Simulation summary

ordered Na0.5Li0.5Ta0.5Nb0.5S3 (R3, No. 146) was studied in LDA, where its calculated Eg equals 0.83 eV.
Within PET-OMat-S (machine-learned potential), the strontium zirconium tin oxide Sr2ZrSnO6 (P4/mbm, No. 127) is found to have a volume per atom of 14.0 Å3/atom.
A sheet of MgGe5O6 was studied in GGA-PBEsol (remark: doubtful), where its ionisation energy equals 5.36 eV.
A Pb_Li center in ordered Na0.5Li0.5AgCl2 (Pmm2, No. 25) (1 in 4) was studied in r²SCAN, where its substitution energy E_sub equals 3.30 eV.
Within WC, the (111) facet of fcc Al (9.3 Å film) is found to have a calculated Eg of 0.00 eV. In experiments on bulk Al (Fm-3m), the band gap is 0 eV (a metal, no gap).
ZrMoIr2Si2 (Pmc21) was studied in GGA-PBEsol, where its volume per atom equals 14.8 Å3/atom.
the Ru-Co-Ni compound RuCoNi (P3m1, No. 156) was studied in MACE-MPA-0 (machine-learned potential) (remark: without LO-TO splitting), where its top zone-centre optical mode equals 240 1/cm.
Bi3SbSe2Te4 (Cm) was studied in SevenNet-0+D3(BJ) (machine-learned potential), where its GH equals 13.24 GPa, its E_VRH equals 36.09 GPa and its ν (Hill average) equals 0.363.
Within GGA-PBE, a B_C center in hafnium tantalum carbide HfTaC2 (R-3m, No. 166) (1 in 14) is found to have a substitution energy E_sub of 0.48 eV.
the manganese niobium oxide MnNbO4 (I-4m2, No. 119) was studied in GGA-PBE (remark: without LO-TO splitting), where its top zone-centre optical mode equals 576 1/cm.
The (110) facet of rock salt BaO (11.7 Å film) was studied in HSE06@PBE, where its ionisation energy equals 3.80 eV. As measured, BaO (Fm-3m) has an ionisation energy of 5 eV (photoemission threshold).
cubic CsPbCl3 (Pm-3m) was studied in r²SCAN, where its volume per atom equals 36.5 Å3/atom. As measured, it has a volume of 35.22 Å³/atom (diffraction).
Within GGA-PBEsol, a neutral Nb-on-Pt antisite in A15 Nb3Pt (Pm-3n) (32-atom cell, Pt-rich) is found to have a ΔEf of 2.01 eV.
Within HSE06@PBE, a (001) film of HfO2 (about 10 Å thick) is found to have a calculated Eg of 5.42 eV.
ordered Sn0.25Si0.25Ge0.5 (Cm, No. 8) was studied in MACE-MPA-0 (machine-learned potential), where its formation energy referenced to the R3m phases of SnSi3 and SnGe3 equals 13.61 meV atom⁻¹.
A neutral As vacancy (site 1 of 2) in Ga3PAs2 (P3m1) (24-atom cell, from the pure elements) was studied in MACE-MPA-0+D3(BJ) (machine-learned potential), where its ΔEf equals 2.64 eV.